MnTe2O5 (Pbcn): theory against experiment

### Volume
| source | value | notes |
|---|---|---|
| r²SCAN+U | 15.53 Å³/atom | calculated |
| lab | 15.40 Å³/atom | diffraction |